Task: estimate the PET-MAD-S 1.6 (machine-learned potential) result for trigonal copper indium diselenide in P3m1 (-1% (0001) biaxial strain).
Answer: lowest optical phonon at the zone centre (negative if imaginary) 32.80 cm⁻¹

Q: What does PET-OMat-S (machine-learned potential) give for TaWMoP3 in Amm2?
A: The lowest optical phonon at the zone centre (negative if imaginary) is 82.00 cm⁻¹.

Q: What does PET-OMat-S (machine-learned potential) give for orthorhombic Ga₂AlPAs₂ in Imm2?
A: The lowest optical phonon at the zone centre (negative if imaginary) is 75.80 cm⁻¹.

Q: What does PET-OMat-S (machine-learned potential) give for trigonal In₄YSc₃N₈ in P3m1?
A: The lowest optical phonon at the zone centre (negative if imaginary) is 36.55 cm⁻¹.

Task: estimate the GGA-PBEsol result for cubic Sr₄GeBr₄ in P4̄3m.
Answer: lowest optical phonon at the zone centre (negative if imaginary) 39.47 cm⁻¹

Task: estimate the GGA-PBE result for α-cristobalite silica in P4₁2₁2 (ε_[001] = -1%, uniaxial).
Answer: lowest optical phonon at the zone centre (negative if imaginary) 47.84 cm⁻¹ and mean electronic relative permittivity 2.234
Experiment gives unstrained SiO2 (P43212) an electronic permittivity of 2.202 (along c).

Task: estimate the GGA-PBEsol result for half-Heusler NbCoSn (+1.5% (001) biaxial strain).
Answer: lowest optical phonon at the zone centre (negative if imaginary) 197.5 cm⁻¹

Q: What does SevenNet-0 (machine-learned potential) give for a 2D sheet of WVS₄ (+1.6% in-plane biaxial strain)?
A: The lowest optical phonon at the zone centre (negative if imaginary) is 104.8 cm⁻¹.